Formula; Symmetry; Case; Theory; Remark; Result; experimental value
ScTe4; P4/mcc; -; MACE-MPA-0 (machine-learned potential); -; bulk elastic modulus 17 GPa; -
AlInPSb; P-4m2; cell parameters taken from GaAlPSb; DFT-r2SCAN; -; "GH 30.71 GPa; Young's modulus E in the Hill approximation 83.29 GPa; C11 150.2 GPa; C12 58.45 GPa; C13 82.04 GPa"; -
Ir7Fe; Fm-3m; -; MACE-MPA-0 (machine-learned potential); not the ground state; "longitudinal wave speed cL in a polycrystal 5.681 km s⁻¹; vt (polycrystal) 3.237 km s⁻¹; Debye temperature (elastic) 441.9 K"; -
zinc-blende cadmium oxide; -; -; RPA@r2SCAN; -; E − EWZ 19.96 meV atom⁻¹; -
SnNiCa; P4/nmm; -; HLE17; -; calculated electronic band gap 0.0 eV; -
HfSn3SSe7; Cm; -; DFT-HSE06; -; calculated Eg^dir 1.000 eV; -
GdNbO4; C2/c; +2% uniaxial strain along [010], other dimensions held; DFT-PBEsol; -; "average distance from each atom to its closest neighbor 1.958 angstrom; shortest Gd–neighbor distance in the first coordination shell 2.326 angstrom; distance from gadolinium to the furthest atom in its first coordination sphere 2.461 angstrom"; -
Bi2In4Se9; P-1; -; r2SCAN-L; -; calculated electronic band gap 0.7 eV; -
GaBN2; P3m1; -; DD-PBE0; -; calculated electronic band gap 4.9 eV; -
Pb2OPo; P4/nmm; -; mBJ; -; calculated Eg^dir 1.167 eV; -
Mn2SSe; I4_1/amd; -; MACE-MPA-0 (machine-learned potential); not the ground state; bulk elastic modulus 53 GPa; -
SnMgSTe; P4/mmm; P = 2 GPa; DFT-r2SCAN; -; V/N 25 Å3/atom; -
In5La4Se13; Pbam; -; r2SCAN+D4; -; V/N 27 Å3/atom; -
C2H6Zn; P21/c; -; HSE12s; doubtful; harmonic mean of the directional hole effective masses 2.788 m_0; -
RhCo7; Imm2; -; PBEsol+DMFT; -; "largest long-lived d-shell local moment in the paramagnetic state 0.726 μB; maximum instantaneous local moment of a d shell 1.614 μB; quasiparticle mass enhancement 2.031"; -
C7H9N; Fdd2; P = 1.5 GPa; HSE06+D3; -; "lattice parameter a 13.12 angstrom; b-axis lattice constant 14.11 angstrom; unit-cell edge length c 6.035 angstrom; volumetric mass density 1.274 g cm⁻³; average distance from each atom to its closest neighbor 1.130 angstrom; shortest H–neighbor distance in the first coordination shell 1.081 angstrom"; C7H9N (Fdd2): a = 13.782, b = 14.805, c = 6.317 Å (120 K, diffraction, on the paper's own axes)
MoTa4Ti; F-43m; -; DFT (LDA); -; DOS within ~0.2 eV of EF 1.293 states/eV per atom; -
ZnAuAgSiS4; I-4; -; DFT-PBEsol; -; lowest optical-branch frequency at the BZ center (negative for an imaginary mode) -25.02 cm-1; -
Cu2IrCoHf2Sc2; P-4m2; +3% (100) biaxial strain; DFT-PBEsol; -; V/N 17 Å3/atom; -
In3WHf4; P4/mmm; -; DFT-PBEsol; -; V/N 20 Å3/atom; -
Al3In3As5Sb; P3m1; -; DFT (LDA); doubtful: it includes the strain energy of another functional's geometry; formation energy per atom -0.3 eV/atom; -
AgAuCl6; P312; -; AM05; doubtful: the gap is so narrow that the bands may be crossed or inverted; calculated electronic band gap 0.1 eV; -
chromium nitride (CrN); P6_3mc; -; DFT-PBEsol; -; calculated electronic band gap 0.0 eV; -
Co3Mn; R-3m; -; MACE-MPA-0 (machine-learned potential); -; "C44 65.05 GPa; Poisson's ratio (Hill) 0.249; longitudinal wave speed cL in a polycrystal 5.103 km s⁻¹; vt (polycrystal) 2.948 km s⁻¹; Debye temperature (elastic) 435.8 K"; -